Calculated properties

Ru₂PtNi in Cmmm, no. 65 | r²SCAN | distance from platinum to the furthest atom in its first coordination sphere: 2.673 Å
ordered Ge₀.₂₅Sn₀.₆₂₅Si₀.₁₂₅ in Cmm2, no. 35, ε_biax = +1.5% in the (001) plane | GFN1-xTB (tight binding) (remark: doubtful: it relaxed to a cell whose proportions differ from the given one's by over 8%) | V/N: 30.6 Å³ per atom
Ni₂As in Immm, no. 71 | PBEsol | formation energy: -0.23 eV per atom
MoRuAl in I4mm, no. 107 | PBEsol | formation energy: -0.37 eV per atom
V₂MoIr in P4/mmm, no. 123 | RPA@r²SCAN | formation energy: -0.36 eV per atom
CoSn₂ in I4/mcm, no. 140 | HSE06 (remark: doubtful: it includes the strain energy of another functional's geometry) | formation energy: 0.17 eV per atom
Ir₄Ga₄AlB in C2/m, no. 12 | PBEsol | K_0: 187 GPa
LaZnAl2Si in I4mm | r²SCAN | formation energy: -0.48 eV per atom
AlB₂ in P6/mmm, no. 191, uniaxial [0001] strain of -0.5% | rSCAN | N(E) within ~0.2 eV of E_F: 0.114 states/eV per atom
In₃Al₂P₄N in R3m, no. 160 | PET-MAD-S 1.6 (machine-learned potential) | V/N: 21.4 Å³ per atom
In4S5Te in C2/m | PET-OMAD-S (machine-learned potential) | V/N: 24.1 Å³ per atom
LaYGeMoO8 in I-4 | HSE06 | formation energy: -2.71 eV per atom
Sc₂Te₃ in C2/c, no. 15 | PET-OMAD-S (machine-learned potential) | K_0: 40 GPa
Hf₂V₃Pt in R3̄m, no. 166, uniaxial [0001] strain of +0.75% | r²SCAN | N(E) within ~0.2 eV of E_F: 0.765 states/eV per atom | E_strained − E_unstrained: 0.576 meV/atom | uniaxial tensile stress (negative in compression): 1.748 GPa
HfSnGe₂O₈ in Imm2, no. 44 | optB88-vdW | calculated VBM–CBM gap: 1.70 eV
AuPt2 in P-3m1 | r²SCAN (remark: without LO-TO splitting) | maximum zone-center phonon frequency (no LO-TO splitting): 153 cm^-1
ordered Zn₀.₂₅Cd₀.₇₅As₂ in P3̄m1, no. 164 | PBEsol | C33: 78.42 GPa | C44: 22.86 GPa | highest Γ-point phonon frequency of the simulation cell: 200.6 cm^-1 | excess enthalpy over a mechanical mixture of P3̄m1 CdAs₂ and P3̄m1 ZnAs₂: 9.604 meV/atom | Poisson's ratio from the Hill-averaged bulk and shear moduli: 0.331 | speed of sound (longitudinal, polycrystalline): 3.533 km/s
LaZnSi in P-6m2 | r²SCAN | calculated VBM–CBM gap: 0.00 eV
Hf₂PdGa in Fm3̄m, no. 225 | LDA (remark: doubtful) | mean magnitude of the group velocity on the Fermi surface: 2.204 10⁵ m/s
Cs₂K₂BeSb₂ in R3̄m, no. 166, same cell size and shape as Cs₂K₂BeAs₂ | PBEsol | calculated VBM–CBM gap: 1.20 eV
AlRhF₆ in R3̄, no. 148 | PET-MAD-S 1.6+D3(BJ) (machine-learned potential) | V/N: 10.9 Å³ per atom
InAl₂GaN₂Sb₂ in Pm, no. 6 | HSE06 | calculated VBM–CBM gap: 0.00 eV
Hf₃GeO₈ in P4̄3m, no. 215 | PET-OMAD-S (machine-learned potential) | speed of sound (longitudinal, polycrystalline): 6.142 km/s | polycrystalline shear wave velocity: 3.122 km/s | Debye characteristic temperature from elastic data: 475.8 K
B₇NAs₆ in R3, no. 146 | HSE06 | calculated VBM–CBM gap: 2.27 eV
Pd₂In₃ in P3̄m1, no. 164, uniaxial [0001] strain of +1.2% | r²SCAN+SOC | V/N: 20.0 Å³ per atom
α-Si₃N₄, sheared by +6.75% between the [0001] and [112̄0] axes | CAM-B3LYP | calculated minimum direct energy gap: 9.339 eV; vs lab value: unstrained Si3N4 (P31c): optical gap = 5.6 eV (powder, diffuse reflectance edge)
SiC in Cmmm, no. 65 | SCAN+rVV10 | V/N: 14.4 Å³ per atom; vs lab value: SiC (R3m): volume = 10.34 Å³/atom (diffraction)
L12 MnNi₃, uniaxial [001] strain of -2% | TM | V/N: 10.9 Å³ per atom; vs lab value: unstrained MnNi3 (Pm-3m): volume = 11.60 Å³/atom (diffraction)
Zn₂Ga₃AlO₈ in R3̄m, no. 166, ε_biax = +1.5% in the (0001) plane | DD-RSH-CAM | calculated minimum direct energy gap: 6.279 eV
SrZn2SnSi in I4mm, on the lattice of SrZn2GaSi | WC | N(E) within ~0.2 eV of E_F: 0.285 states/eV per atom
weberite-type La3TaO7 in Cmcm | PBEsol | V/N: 14.7 Å³ per atom
In₃GaTe₂S₂ in Cm, no. 8 | HSE06+D3(BJ) | formation energy: -0.50 eV per atom